Calculated properties

formula  space group  case  method  remark  result  experiment
Ta₂CSb₂  R-3m  -  r2SCAN+D3(BJ)  -  lattice parameter a 3.231 Å; unit-cell parameter c 32.18 Å  -
Sc6BiSe3  P21/m  (010) surface, 7.7 Å film  optB88-vdW  -  work function Φ 3.58 eV  -
ZnSc₂SnN₄  Pm  -  LDA  -  theoretical E_gap 0.93 eV  -
LaNi₃Zn₂  -  film, in (110) orientation,, slab thickness of about 12 Å, surface indexed in the ordered cell  PBEsol  -  electronic DOS in a window of about ±0.2 eV centered on the Fermi energy 0.671 states/eV per atom  -
Mg₂PdNi  P4/mmm  Co substitutional on Ni, 12.5% Co doping  PBEsol+SOC  -  electronic DOS in a window of about ±0.4 eV centered on the Fermi energy 0.415 states/eV per atom  -
Bi2Se2Te  Immm  (010) surface, 8.7 Å film  HSE06  -  theoretical minimum vertical band gap 0.818 eV  bulk Bi2Se2Te (alloy, R-3m): band gap 0.25 eV (ARPES at 10-80 K)
YPt4GaAl2  R-3m  neutral Y vacancy, 32-atom cell  HSE06  -  electronic DOS in a window of about ±0.4 eV centered on the Fermi energy 0.279 states/eV per atom  -
YInV₂O₈  I-4m2  Ta substitutional on vanadium (site 2 of 2), sublattice concentration 1/6  r2SCAN  -  lattice parameter a 7.024 Å; unit-cell parameter c 6.344 Å; mean dopant-site bond length (CN = 4) 1.832 Å; change in cell volume per atom 2.143 %  -
La₂ZnSi  P2₁/m  neutral C interstitial, supercell size: 32 atoms  r2SCAN+rVV10  -  electronic DOS in a window of about ±0.4 eV centered on the Fermi energy 0.810 states/eV per atom  -
ordered ScOCl₀.₅Br₀.₅  Pmm2  2D sheet, 2 ML  r2SCAN+D3(BJ)  -  cleaving energy 0.24 J m⁻²  -
NaCaP  F-43m  -  PET-OMat-S (machine-learned potential)  -  average volume per atom 26.0 Å³ per atom  -
CsLiMnTe₂  I-4m2  -  r2SCAN  not the ground state  lattice parameter a 4.600 Å; unit-cell parameter c 15.65 Å  -